DFT results

According to DFT-r2SCAN, BaTlO6I in P312, No. 149 has an average volume per atom of 16.8 Å3/atom.

At the optB88-vdW level, BaNb2O6 (barium metaniobate) in C2/m, No. 12 shows an average volume per atom of 15.8 Å3/atom. When BaNb2O6 (P21/c) is measured, the volume is 13.86 Å³/atom (diffraction).

According to DFT-PBEsol, FeMoAl in P-3m1, No. 164 (remark: not the ground state) has an average volume per atom of 13.4 Å3/atom.

At the DFT-PBEsol level, Ga7P3Bi3Sb in R3m, No. 160 shows an average volume per atom of 26.0 Å3/atom.

According to PET-MAD-S 1.6 (machine-learned potential), Cu2HfP2 in P-3m1, No. 164 (external pressure of 4 GPa) has an average volume per atom of 14.8 Å3/atom.

According to PET-OMat-S (machine-learned potential), Nb4Se3S in P-6m2, No. 187 (external pressure of 10 GPa) has an average volume per atom of 16.5 Å3/atom.

At the MACE-MPA-0 (machine-learned potential) level, Ba10SrLa in I4/mmm, No. 139 shows an average volume per atom of 58.5 Å3/atom.

At the DFT-r2SCAN level, ScInAl2N4 in P-4m2, No. 115 (external pressure of 15 GPa) shows an average volume per atom of 11.7 Å3/atom.